First-principles data

- Ba3WO6 in Fm-3m: PET-MAD-S 1.6 (machine-learned potential) V/N 17.3 Å3/atom
- ZrW2 in Fd-3m, -2.4% biaxial strain in the (001) plane: GGA-PBE DOS within ~0.2 eV of E_F 0.467 states/eV per atom, E(ε) − E(0) 21.83 meV per atom, mean biaxial stress (tension positive) -7.956 GPa
- NaMgSb in P4/nmm, no. 129: GGA-PBE calculated minimum direct band gap 0.935 eV
- aluminum thiophosphate in P4̄2c, no. 112, (001) plane strained biaxially by +2%: rev-vdW-DF2 V/N 24.5 Å3/atom; vs experimental value: unstrained AlPS4 (P222): volume = 23.99 Å³/atom (diffraction)
- GeSi₂O₆ in C2, no. 5: GGA-PBEsol V/N 13.1 Å3/atom
- Hf₄CrN₅ in I4/m, no. 87, (001) plane strained biaxially by -3%: GGA-PBE magnetization M 0.23 μB per atom
- TaVO₅ in Pm, no. 6, under an applied pressure of 3 GPa: r²SCAN+rVV10 calculated band gap E_g 1.24 eV
- CoGa₂ in P4/mmm, no. 123, constrained to the AgGa₂ lattice: GGA-PBEsol DOS within ~0.2 eV of E_F 0.643 states/eV per atom, Fermi velocity averaged over the Fermi surface 4.178 10⁵ m/s, spin polarization P close to the Fermi level 16.82 %, largest local magnetic moment (spin contribution) 0.177 μB
- Ge₅Si₃ in P3m1, no. 156, uniaxial [11̄00] strain of +2.4%: GGA-PBEsol E(ε) − E(0) 5.285 meV per atom, uniaxial tensile stress (negative in compression) 3.175 GPa
- Mo4Se5Te3 in Pm, -1% biaxial strain in the (001) plane: PBE+D3(BJ) wavenumber of the lowest-lying optical phonon at the Brillouin zone centre (negative if imaginary) 29.67 cm-1
- W₂SSe₂Te in P3m1, no. 156, P3m1 ordering, 5% unlike pairs: LDA (remark: doubtful: it includes the strain energy of another functional's geometry) E_form -0.55 eV/atom
- cubic cadmium indium sulfide: HSE calculated band gap E_g 2.40 eV; vs experimental value: band gap = 2.28 eV (300 K, indirect, absorption)
- GaAlN₂ in P4/mmm, no. 123, (001) plane strained biaxially by -0.8%: LDA V/N 8.6 Å3/atom
- RuNiGe₄ in R3̄m, no. 166: GGA-PBEsol E_form -0.16 eV/atom
- FeCo₂Pd in P4/mmm, no. 123: GGA-PBEsol unit-cell edge length a 3.619 angstrom, lattice constant c 3.633 angstrom, theoretical density 9.775 g/cc, ⟨d_NN⟩ 2.559 angstrom
- α-cesium lead bromide, uniaxial [111] strain of -0.8%: MACE-MPA-0 (machine-learned potential) E(ε) − E(0) 0.107 meV per atom, uniaxial tensile stress (negative in compression) -0.097 GPa
- K₂VO₃ in Cmcm, no. 63: PBE+U largest local magnetic moment (spin contribution) 1.060 μB
- PtNi₃GeSi₃ in Pm, no. 6, uniaxial [100] strain of -3%: SevenNet-l3i5 (machine-learned potential) V/N 13.2 Å3/atom
- ScAlO3 in Cm: MACE-MPA-0+D3(BJ) (machine-learned potential) compression modulus 135 GPa; vs experimental value: ScAlO3 (orthorhombic perovskite, Pnma): bulk modulus = 232 GPa (298 K)
- HfZrSn₂Se₈, sheet, biaxial strain ε_∥ = -1.5%: GGA-PBEsol ⟨d_NN⟩ 2.668 angstrom, thickness t measured between outermost atomic centres 3.251 angstrom, min. Se–1NN distance 2.650 angstrom, distance from Se to its farthest first-shell neighbor 2.757 angstrom
- HfSnS2Se2, sheet: r²SCAN electron affinity 6.20 eV
- ZrTi3Si8 in Amm2, -0.75% uniaxial strain along [100]: PET-MAD-S 1.6 (machine-learned potential) V/N 14.7 Å3/atom
- Rb₂MnTe₂ in Ibam, no. 72, (001) plane strained biaxially by -0.75%: PBEsol+U largest local magnetic moment (spin contribution) 4.499 μB
- CoAg₂NiAl₄ in I4mm, no. 107: optB88-vdW DOS within ~0.2 eV of E_F 0.320 states/eV per atom